First-principles data

Ba2HfO4 (space group I4/mmm) (+0.5% biaxial strain in the (110) plane) was studied in DFT-PBEsol, where its static dielectric constant equals 33.2.

In experiments on Sc2O3 (Ia-3), the static permittivity is 14. Within DFT-PBEsol, Sc₂O₃ (space group #160) is found to have a static dielectric constant of 25.6.